Simulation summary

DFT-PBE predicts that InAl5Sb6 [P31m] (-2.4% biaxial strain in the (10-10) plane) has an electron effective mass m* of 0.15 mₑ.

In experiments on SiC (R3m), a = 3.079, c = 67.996 Å (27R, hexagonal axes). In experiments on SiC (alpha, wurtzite, P63mc), the density is 3.21 g/cm³ (300 K). DFT-PBE gives 24R-SiC a lattice constant a of 3.095 Å, a unit-cell edge length c of 60.73 Å, a volumetric mass density of 3.171 g/cm3, a mean NN distance of 1.895 Å, a shortest C–neighbor distance in the first coordination shell of 1.894 Å and a longest C–neighbour distance in the first coordination sphere of 1.903 Å.

HSE06@PBE gives GeSi5C6 [P3m1] (-4.5% biaxial strain in the (0001) plane) a calculated band gap of 2.21 eV.

When Co3C (Pnma) is measured, a = 4.993, b = 6.707, c = 4.444 Å (diffraction reference data, on the paper's own axes). When unstrained Co3C (Pnma) is measured, the density is 8.4 g/cm³. DFT-PBEsol gives Co3C [Pnma, no. 62] ([100] axis strained uniaxially by -3.6%) a lattice constant a of 4.702 Å, a unit cell dimension b of 6.648 Å, a unit-cell edge length c of 4.429 Å, a volumetric mass density of 9.060 g/cm3, a mean NN distance of 1.906 Å and a shortest C–neighbor distance in the first coordination shell of 1.883 Å.

PBEsol+SOC gives Zr2AsN2 [I4/mmm, no. 139] (at a pressure of 2 GPa) an electronic density of states near the Fermi level (within about 0.2 eV) of 0.257 states/eV per atom.

DFT-PBE gives Ni3Co3Mo2 [P4mm, no. 99] a volumetric mass density of 9.604 g/cm3, a mean NN distance of 2.528 Å, a lattice constant a of 3.608 Å, a unit-cell edge length c of 7.238 Å and a mean distance d_avg of the 12 nearest atoms from the Mo site of 2.554 Å.

HSE06@PBE predicts that a sheet of MoS2 (biaxial strain ε_∥ = +2.4%) has an IP of 5.96 eV.

DFT-PBEsol predicts that Au2MnBa [P4/mmm, no. 123] (-0.5% (110) biaxial strain) has a cell volume per atom of 21.9 Å³ per atom.

TPSS gives Mo2WSi6 [C222, no. 21] ([010] axis strained uniaxially by +1.6%) an energy difference ΔE with respect to the unstrained lattice of 4.059 meV/atom and a σ (uniaxial, tension positive) of 6.057 GPa.

WC predicts that GeSiO4 [Cmmm] has a calculated lowest direct bandgap of 3.047 eV.

PET-OMat-S (machine-learned potential) gives NiPtGeSi [Pm, no. 6] a Voigt–Reuss–Hill shear modulus of 57.23 GPa and an E_Hill of 152.0 GPa.

LAK predicts that SnSiTe [P4/nmm, no. 129] (+0.8% (001) biaxial strain) has an electronic density of states near the Fermi level (within about 0.2 eV) of 0.366 states/eV per atom.

DFT-PBEsol gives Cu3AgPt2 [Pm, no. 6] an electronic density of states near the Fermi level (within about 0.2 eV) of 0.362 states/eV per atom.

GFN1-xTB (tight binding) gives C3Si2 [R3m, no. 160] an electron effective mass m* of 0.62 mₑ.

DFT-PBEsol gives a sheet of CrGeTe3 (biaxial strain ε_∥ = -2.4%) (remark: doubtful: the k-mesh, or the interpolation on it, may be too coarse) a maximum spin magnetic moment on a single atom of 2.904 μ_B, an energy difference ΔE with respect to the unstrained lattice of 9.985 meV/atom and a mean in-plane 2D stress (positive = tensile) of -1.354 N/m.

DFT (LDA) predicts that Ru2GeSi [P21] has a cell volume per atom of 13.3 Å³ per atom.

DFT-PBEsol gives In2GaP2Bi [P3m1, no. 156] a cell volume per atom of 27.3 Å³ per atom.

DFT-PBE predicts that CrSeO6 [Pmma, no. 51] has a formation energy of -0.73 eV atom⁻¹.

Measurements on Te (trigonal, P3121) at ambient pressure find a highest zone-centre phonon of 140 cm⁻¹ (300 K, Raman scattering). PBE+D3(BJ) gives trigonal Te (at a pressure of 3 GPa) (remark: without LO-TO splitting) a highest phonon wavenumber at q = 0 (without LO–TO splitting) of 129 cm⁻¹.

Experiment gives NbSe2 (P63/mmc) a band gap of 0 eV (a metal, no gap). PBE+D3(BJ) predicts that NbSe2 [P6_3/mmc, no. 194] has a calculated band gap of 0.00 eV.

DFT-r2SCAN predicts that CdMgSSe [P3m1, no. 156] (-2.4% (10-10) biaxial strain) (remark: without LO-TO splitting) has a highest phonon wavenumber at q = 0 (without LO–TO splitting) of 317 cm⁻¹.

DFT-PBE gives La2NiZnS6 [R-3] (+3% biaxial strain in the (0001) plane) a DOS at the Fermi level of 0.505 states/eV per atom, an energy difference ΔE with respect to the unstrained lattice of 13.08 meV/atom and an average of the two in-plane principal stresses (tension taken as positive) of 3.489 GPa.

DFT-PBEsol gives V2AgLiCs4O8 [Cm, no. 8] ([100] axis strained uniaxially by -3%) a cell volume per atom of 19.1 Å³ per atom.

DFT-PBE predicts that Ti2NbTaSi4 [Pmmm] (+1.6% biaxial strain in the (010) plane) has a cell volume per atom of 15.6 Å³ per atom.

DFT-PBE predicts that antiperovskite Sc3InN [Pm-3m] (remark: without LO-TO splitting) has a highest phonon wavenumber at q = 0 (without LO–TO splitting) of 461 cm⁻¹.

CHGNet 0.3.0 (machine-learned potential) gives ordered Ga0.5Al0.5N [Cm, no. 8] (-1% (010) biaxial strain) an energy difference ΔE with respect to the unstrained lattice of 2.002 meV/atom and an average of the two in-plane principal stresses (tension taken as positive) of -2.758 GPa.

PET-OMAD-S (machine-learned potential) predicts that MoNb2ZrN4 [P-3m1, no. 164] (-1% (11-20) biaxial strain) has a cell volume per atom of 10.7 Å³ per atom.

GFN1-xTB (tight binding) predicts that Ga5InN6 [Cm, no. 8] ([100] axis strained uniaxially by +3%) has a cell volume per atom of 13.8 Å³ per atom.

DFT-PBE predicts that MgBaSe2 [R-3m, no. 166] (at a pressure of 6 GPa) has a total (electronic + ionic) dielectric constant of 14.0.

DFT-PBE predicts that HgCd2S2Se [P3m1, no. 156] (at a pressure of 2 GPa) (remark: doubtful: the gap is so narrow that the bands may be inverted) has a m_h* (harmonic average over directions) of 0.124 mₑ.

HSE06@PBE gives Rb4SeS4 [P-43m] (+1.5% shear strain between [110] and [001]) a calculated band gap of 1.87 eV.

DFT-PBE predicts that HgTlPt2Mg2Si2 [P3m1, no. 156] (+0.8% (0001) biaxial strain) has an electronic density of states near the Fermi level (within about 0.4 eV) of 0.325 states/eV per atom, an energy difference ΔE with respect to the unstrained lattice of 0.892 meV/atom and an average of the two in-plane principal stresses (tension taken as positive) of 1.052 GPa.